First-principles data

2H-CuScO₂ (P6₃/mmc) / PET-OMAD-S (machine-learned potential) / volume: 12.5 Å³/atom; vs measured: volume = 12.74 Å³/atom (290 K, diffraction)
ordered Ba₀.₇₅Sr₀.₂₅FI, 2D slab / PBE0@PBE (remark: doubtful) / electron affinity: 1.81 eV
hexagonal Ni₂Si (P-62m) / r2SCAN meta-GGA / density of states within about 0.4 eV of the Fermi level: 0.418 states/eV per atom
tetragonal NaZnAs (P4/nmm), neutral sodium antisite on the arsenic site, 24-atom supercell at +2.25% (001) epitaxial strain / PBE0 / net spin moment of the cell: 0.000 μB / largest spin moment on one atom: 0.000 μB